Simulation summary

RPBE, Reuss's bound, as under hydrostatic pressure run on rhodochrosite (manganese carbonate) finished: incompressibility = 80 GPa; vs lab value: bulk modulus = 107 GPa
OFR2 run on hcp zinc finished: elastic constant C33 = 61.6 GPa, elastic constant C44 = 36.2 GPa, elastic constant C66 = 77.9 GPa; vs lab value: C33 = 61 GPa (single crystal, 298 K, adiabatic), C44 = 38.3 GPa (hcp, single crystal, 298 K), C66 = 63.6 GPa (single crystal, 295 K, ultrasonic pulse)
rev-vdW-DF2 run on Sr3Cu2Sc2O5S2 in I4/mmm finished: theoretical smallest valence-to-conduction band separation at the same k-point = 1.83 eV; vs lab value: band gap = 3.11 eV (powder, diffuse reflectance)
r2SCAN+rVV10, corrected for spin-orbit coupling run on 1T-tin diselenide in P-3m1 finished: heat of formation = -0.44 eV per atom; vs lab value: formation enthalpy = -0.41919 eV/atom